Simulation summary

In the lab, bulk PbS0.5Se0.5 (alloy, Fm-3m) shows a band gap of 0.33 eV (300 K). Calculations on the (100) surface of Pb2SSe (P4/nmm) (13.0 Å film) with TASK yield a theoretical smallest direct gap of 1.993 eV.